Simulation summary

Within r²SCAN, Co₇Al (Im-3m, No. 229) is found to have a highest magnetic moment on any atom of 2.11 μB, a saturation magnetisation μ_0M_s of 1.68 T, an absolute value of the spin polarization at EF of 64 % and a ferromagnetic stabilization energy relative to the lowest competing magnetic order of 151 meV per magnetic atom. Within r²SCAN, Gd₂MnFeC₄ (Amm2, No. 38) is found to have a mass density of 7.65 g/cc, an E_hull (compound itself excluded from the hull) of 6 meV/atom, a cohesive energy of 6.08 eV/atom and a density of states at the Fermi level of 0.35 per eV per atom. Ti3Cd2C2 (R-3m) was studied in r²SCAN, where its calculated bandgap equals 0.00 eV. MnSi(BO3)2 (R-3) (double counting: following, kelvin: 600) was studied in PBEsol+DMFT at 600 K with no U on the anions, paramagnetic, where its Eg (DMFT, paramagnetic) equals 4.9 eV, its largest dynamically screened local magnetic moment along a single axis in the paramagnetic phase (DMFT) equals 4.8 μB and its largest single-axis instantaneous local moment from dynamical mean-field theory equals 4.86 μB. CsHg₂Cl₃ (P4/mmm, No. 123) was studied in r2SCAN+rVV10, where its magnetic moment per atom equals 0.00 μB/atom. Within HSE06, CsBaBiO₄ (I4mm, No. 107) is found to have a calculated smallest valence-to-conduction band separation at the same k-point of 2.83 eV. BiTeI (Pnma) was studied in HSE06, where its calculated bandgap equals 1.63 eV. In experiments on BiTeI (P3m1), the optical gap is 0.39 eV (295 K, absorption). Within r²SCAN, Gd₂MgGe₂ (P4/mbm, No. 127) is found to have an average volume per atom of 22.9 Å^3/atom. In experiments on it, the volume is 22.77 Å³/atom (diffraction).